compound  system  functional  superconducting temperature by Allen and Dynes's formula [K]  experiment
fcc Pb  mu star: 0.09  Allen and Dynes's formula in PBEsol  5.6  superconducting temperature = 7.2 K (roughly)